- NiAg in Pmma, spins ferromagnetic: PBEsol+SOC magnetic moment per atom 0.13 μ_B/atom
- Fe$_{4}$Pt$_{3}$Mn in Pmmm, no. 47: r2SCAN+rVV10 magnetic moment per atom 2.17 μ_B/atom
- MnFe3CoNi in Amm2: DFT-PBEsol magnetic moment per atom 1.80 μ_B/atom
- natrochalcite-type RbH$_{3}$Cu$_{2}$S$_{2}$O$_{10}$: PBEsol+SOC (remark: not the ground state) magnetic moment per atom 0.11 μ_B/atom
- FeCo$_{3}$Au$_{3}$ in Cm, no. 8, +3% [100] uniaxial strain: DFT-HSE06 (remark: doubtful: the cells may be in different spin or electronic states, so their differences needn't come from the stated change) magnetic moment per atom 1.35 μ_B/atom
- MnCo$_{3}$Fe$_{2}$Ni$_{2}$ in P-4m2, no. 115, at the lattice parameters of MnCo$_{3}$Pt$_{2}$Ni$_{2}$: DFT (LDA) magnetic moment per atom 1.62 μ_B/atom
- MnRhCoGe in F-43m, no. 216: v2-sregTM magnetic moment per atom 1.25 μ_B/atom; vs expt.: saturation moment per atom 1.225 μB (LiMgPdSn-type (Y-type) cubic Heusler, 5 K, vibrating sample magnetometry up to 50 kOe)
- MoSnSe$_{4}$ in Imm2, no. 44, at the lattice parameters of ZrSnSe$_{4}$: rev-vdW-DF2 magnetic moment per atom 0.25 μ_B/atom